Computed values

B2Be3N2O3 [R3m, no. 160] / DFT-r2SCAN / volume 6.4 Å³/atom
Ca2CuO3 [Immm] / DFT-HSE06 / volume 12.5 Å³/atom [experiment: volume = 12.56 Å³/atom (diffraction)]